DFT results

Compound  Space group  System  Functional  Atomic volume [Å3/atom]  measured
Mg3Mn3Se2Te4  P3m1  -  GGA-PBEsol  29.5  -
Au3Cu7  #12  -1.2% axial strain in the [100] direction  MACE-MPA-0 (machine-learned potential)  13.9  -
Pb5SnTe6  C2/m  -  MACE-MPA-0 (machine-learned potential)  35.0  -
LiNbO3-type magnesium metatitanate  -  -  rigid-ion Morse (force field)  10.3  MgTiO3 (R-3): volume = 10.26 Å³/atom (diffraction)
Ti2Fe2Rh2SiAl  #115  -  GGA-PBEsol  12.6  -
ScIrSi3  #107  -  vdW-DF3-opt1  16.3  -
MnAgCu2  #166  P = 10 GPa  SevenNet-l3i5 (machine-learned potential)  13.1  -
As4Te5  #11  -  optPBE-vdW  34.7  -
Cs5AuO2Se  #123  -  r²SCAN  37.8  -
Sc6ZnS2  P-62m  -  GGA-PBEsol  18.4  -
Cu2CdSiTe4  Aem2  -  LDA  27.3  -
Chevrel-phase Mo3S4  -  -1.5% axial strain in the [1-100] direction  non-SCC DFTB+LJ (tight binding)  21.5  unstrained Mo3S4 (R-3): volume = 18.99 Å³/atom (diffraction)
ZrIr7  #225  -  GGA-PBEsol  14.6  -
ScTiRu6B  #119  -  GGA-PBEsol  13.5  -
NbWZr2S8  #156  P = 1.5 GPa  r2SCAN+D3(BJ)-ATM  20.0  -
Nb5Mo4Fe  #123  -  SevenNet-l3i5 (machine-learned potential)  16.6  -
Mo2Ru5  #166  -  PET-OMAD-S (machine-learned potential)  13.9  -
SiO2 (silicon dioxide)  #182  -2.4% axial strain in the [0001] direction  r²SCAN  15.7  unstrained SiO2 (P3221): volume = 12.55 Å³/atom (diffraction)
Mn2CSb  #194  -  r²SCAN  13.7  -
B2 CoFe  Pm-3m  -  r²SCAN  11.4  volume = 11.66 Å³/atom (diffraction)
Li2GeBr4  I4/mmm  -  PET-MAD-S 1.6 (machine-learned potential)  29.8  -
antiperovskite Ba3SnO  -  -3% biaxial strain parallel to (001)  r2SCANh+SOC  31.2  unstrained Ba3SnO (Pm-3m): volume = 32.34 Å³/atom (diffraction)
C18Br2F10N2S2  #14  P = 8 GPa  r2SCAN+D3(BJ)  11.0  C18Br2F10N2S2 (P21/c) at ambient pressure: volume = 14.10 Å³/atom (110 K, diffraction)
Pt6Ga8Si  #148  -  PBEsol+SOC  16.1  -